{"formula": "Cs5AgO2Te", "sg": "P4/mmm", "xc": "DD-PBE0", "computed maximum bandgap in the neighbourhood of the Fermi energy [eV]": 3.255, "computed HOMO-LUMO gap [eV]": 3.255}
{"formula": "ZnGa2GeO6", "sg": "P-3m1", "case": "neutral Ge antisite on the Ga site, supercell size: 40 atoms", "xc": "r²SCAN+D3(BJ)", "computed maximum bandgap in the neighbourhood of the Fermi energy [eV]": 0.731, "computed HOMO-LUMO gap [eV]": 0.000}
{"formula": "In2S3", "sg": "Pbam", "case": "Se dopant on a S site (site 2 of 3), substituted fraction x = 1/24", "xc": "GW (G0W0 from r²SCAN)", "computed maximum bandgap in the neighbourhood of the Fermi energy [eV]": 2.143, "computed HOMO-LUMO gap [eV]": 2.143, "experimental value": "undoped In2S3 (beta, tetragonal, I41/amd): band gap = 2.0 eV (single crystal, optical absorption)"}
{"formula": "BaBiBS4", "sg": "P-1", "case": "In dopant on a B site, substituted fraction x = 1/6", "xc": "PBEsol", "computed maximum bandgap in the neighbourhood of the Fermi energy [eV]": 1.377, "computed HOMO-LUMO gap [eV]": 1.377, "experimental value": "undoped BaBiBS4 (C2/m): band gap = 2.34 eV (experimental value quoted from Geng et al.)"}
{"formula": "zircon-type HfSiO4", "xc": "DD-r²SCANH", "computed maximum bandgap in the neighbourhood of the Fermi energy [eV]": 8.610, "computed HOMO-LUMO gap [eV]": 8.610, "experimental value": "HfSiO4 (amorphous): band gap = 6.0 eV"}
{"formula": "ZrPtSe4", "sg": "C2/m", "xc": "HSE06+D3(BJ)", "computed maximum bandgap in the neighbourhood of the Fermi energy [eV]": 0.701, "computed HOMO-LUMO gap [eV]": 0.701}
{"formula": "Mg2GeO4", "sg": "Imma", "case": "Bi dopant on a Ge site, 25% Bi-doped", "xc": "AM05", "remark": "doubtful", "computed maximum bandgap in the neighbourhood of the Fermi energy [eV]": 1.167, "experimental value": "Mg2GeO4 (spinel, Fd-3m): optical gap = 5.1 eV (film, spectroscopic ellipsometry)"}
{"formula": "stannite Cu2ZnGeSe4", "case": "Ru dopant on a Cu site, substituted fraction x = 1/8", "xc": "HSE06", "computed maximum bandgap in the neighbourhood of the Fermi energy [eV]": 0.382, "computed HOMO-LUMO gap [eV]": 0.382, "total magnetization of the cell [Bohr magnetons]": 3, "largest single-site spin moment (m_max) [Bohr magnetons]": 2.054, "experimental value": "undoped Cu2ZnGeSe4 (phase not stated): band gap = 1.6 eV (direct)"}